Simulation summary

Within r2SCAN meta-GGA, Mg3La2LuN3O3 (C2/m) (remark: doubtful) is found to have a hole eff. mass (directional harmonic avg.) of 0.920 m_e.

YGaCu2O2Se2 (No. 99) was studied in HSE06 hybrid DFT, where its theoretical VBM–CBM gap equals 0.0 eV.

Within GW (G0W0 from HSE06), Ti4Co3IrP4 (No. 215) (on the lattice of Ti4Co3IrAs4) is found to have an energy at which optical absorption first reaches 10 per micrometre of 2.807 eV, a 589 nm reflectivity of 40.32 %, a RI at 589 nm of 4.479, an extinction coefficient κ (λ = 589 nm) of 0.001, a RI at 193 nm of 1.978 and an extinction coefficient κ (λ = 193 nm) of 2.076.

As measured, S (Fddd) has a volume of 25.78 Å³/atom (diffraction). sulfur (No. 166) was studied in DFT-LDA, where its volume per atom equals 19 A^3/atom.

TaRuCoCu (Pmmm) was studied in AM05, where its N(E) within ~0.2 eV of EF equals 0.840 states/eV per atom, its average Fermi velocity equals 2.438 10⁵ m/s, its spin polarization near the Fermi level equals -47.74 % and its largest local spin magnetic moment μ_spin equals 0.492 μ_B.

Within SCAN+rVV10, Zr3Sc3Rh4In6 (No. 38) (at 8 GPa) is found to have a N(E) within ~0.4 eV of EF of 0.510 states/eV per atom.

Pd2Cu5 (C2/c) was studied in SevenNet-l3i5 (machine-learned potential), where its volume per atom equals 13 A^3/atom.

Cu2GaScO4 (P-3m1) was studied in DFT (PBEsol), where its bulk modulus B equals 154 GPa.

Li2Ga2S3Te (No. 5) was studied in DFT (PBEsol), where its cell length a equals 11.84 Å, its lattice parameter b equals 5.648 Å, its c-axis length equals 5.862 Å, its crystallographic density Dx equals 3.597 g/cm³, its average distance from each atom to its closest neighbor equals 2.357 Å and its β (conventional cell) equals 117.3 °.

Within DFT (PBEsol), BaCu2S2 (No. 139) (+5.4% shear strain between [001] and [100]) is found to have an average distance from each atom to its closest neighbor of 2.503 Å, a minimum first-shell coordination distance d_min of Cu of 2.342 Å and a first-shell Cu bond distance (max.) of 2.382 Å.

Cu2GaAlS4 (No. 82) was studied in r2SCAN meta-GGA, where its volume per atom equals 18 A^3/atom.

Cs3KAg2Sb2 (No. 6) was studied in PET-MAD-S 1.6+D3(BJ) (machine-learned potential), where its E_form equals -0.5 eV per atom.